First-principles data

When Ba3Au4In4 [I-43m] is calculated with r²SCAN, the mean atomic volume is 29.6 Å³/atom.

When hexagonal Fe₃LaGe₂ [P6₃/mmc, #194] is calculated with r²SCAN, the mean atomic volume is 17.3 Å³/atom.

We ran r²SCAN on orthorhombic TbBO₃ [Ama2, #40] and found that its mean atomic volume is 11.9 Å³/atom.

We ran r²SCAN on Nb6VRh [I4/mmm] and found that its mean atomic volume is 16.9 Å³/atom.

When CrN6H18I7 [C2/m] is calculated with r²SCAN+U+rVV10, the mean atomic volume is 15.5 Å³/atom.

We ran r²SCAN on orthorhombic Ru₃VTi₄ [Pmmm, #47] and found that its mean atomic volume is 14.7 Å³/atom.

We ran r²SCAN on hexagonal NiHf₂AsP [P6₃/mmc, #194] and found that its mean atomic volume is 16.2 Å³/atom.

We ran r²SCAN+rVV10 on rhombohedral BiSbTeSe₂ [R3m, #160] and found that its mean atomic volume is 30.0 Å³/atom.

When monoclinic CuPd₅Ba₁₂ [C2/m, #12] is calculated with r²SCAN+rVV10, the mean atomic volume is 45.3 Å³/atom.

We ran r²SCAN on monoclinic CrK₂F₈ [C2/m, #12] and found that its mean atomic volume is 17.1 Å³/atom.

When orthorhombic BaCoCm₂O₅ [Immm, #71] is calculated with r²SCAN+U, the mean atomic volume is 14.7 Å³/atom.

When MgTa2Pd9 [P4/mmm] is calculated with r²SCAN, the mean atomic volume is 15.2 Å³/atom.

We ran r²SCAN on monoclinic Tb₂NdNa₃S₆ [C2/m, #12] and found that its mean atomic volume is 23.4 Å³/atom.

When rhombohedral AuCoLa₂ [R3̄m, #166] is calculated with r²SCAN, the mean atomic volume is 26.3 Å³/atom.

When orthorhombic Zn₃Ca [Pnma, #62] is calculated with r²SCAN, the mean atomic volume is 18.8 Å³/atom.

We ran r²SCAN on monoclinic Sn₂Zn₄Y₃ [C2/m, #12] and found that its mean atomic volume is 22.0 Å³/atom.

We ran r²SCAN on orthorhombic SrBa₅ [Cmmm, #65] and found that its mean atomic volume is 65.0 Å³/atom.

We ran r²SCAN+rVV10 on triclinic C₁₃H₂₁BrN₂O [P1̄, #2] and found that its mean atomic volume is 8.9 Å³/atom.

When orthorhombic Au₅PtSr₆ [Cmmm, #65] is calculated with r²SCAN, the mean atomic volume is 27.0 Å³/atom.

We ran r²SCAN on monoclinic In₂Ag₄Sr₃ [C2/m, #12] and found that its mean atomic volume is 27.6 Å³/atom.

We ran r²SCAN+rVV10 on triclinic C₄H₁₂N₄O₇Zn [P1̄, #2] and found that its mean atomic volume is 8.4 Å³/atom. Experimentally, it has a volume of 8.97 Å³/atom (296 K, diffraction).

We ran r²SCAN on orthorhombic InY₂B₂ [Cmmm, #65] and found that its mean atomic volume is 18.4 Å³/atom.

When C16H8S3 [Pmn21] is calculated with r²SCAN+rVV10, the mean atomic volume is 11.0 Å³/atom.

We ran r²SCAN on orthorhombic SnGaIrCa [Cmc2₁, #36] and found that its mean atomic volume is 20.6 Å³/atom.